DFT results

With r2SCAN, we obtain for a cubic Cl6Cs2Os(110) slab (space group Fm-3m, No. 225) (slab thickness = 10.8 Å) an average nearest-neighbor distance ⟨dNN⟩ of 2.619 Å, a film thickness measured between the outermost atomic centers of 10.55 Å and a closest atom–atom distance of 2.322 Å.
With HISS, we obtain for a tetragonal IrNi3(110) slab (space group P4/mmm, No. 123) (slab thickness = 7.3 Å) (remark: doubtful: the cells may be in different spin or electronic states, so their differences needn't come from the stated change) a work function Φ of 4.53 eV.
With PBEsol, we obtain for the (100) surface of MoPtNi2 (space group I-4m2) (5.4 Å film) a work function Φ of 4.98 eV.
With N12, we obtain for Zn_Ni (next to 4 Al and 8 Ni) in tetragonal AlNi6Zr (space group P4/mmm, No. 123) (1-in-24 replacement) an average DOS within approximately ±0.4 eV of the Fermi level of 0.384 states/eV per atom.
With PBEsol, we obtain for ZrSi2-type Ge2Hf a lattice parameter a of 3.784 Å, a unit-cell parameter b of 14.73 Å and a c-axis length of 3.760 Å. Experimentally, Ge2Hf (Cmcm) has a = 3.793 Å (polycrystal, powder X-ray diffraction, on the paper's own axes).
Calculations on a (10-10)-oriented film of Pt2SnY (~12 Å thick, outermost Pt replaced by Au) with r2SCAN yield a work function Φ of 3.71 eV.
With PBEsol, we obtain for a monoclinic Ag7In3(100) slab (space group C2/m, No. 12) (slab thickness = 14.6 Å) an E_surf of 0.91 J m⁻².
With LDA, we obtain for the (101) surface of AgCu5Zn4 (space group P4/mmm) (8.6 Å film) (remark: doubtful: it includes the strain energy of another functional's geometry) an E_surf of 1.74 J m⁻².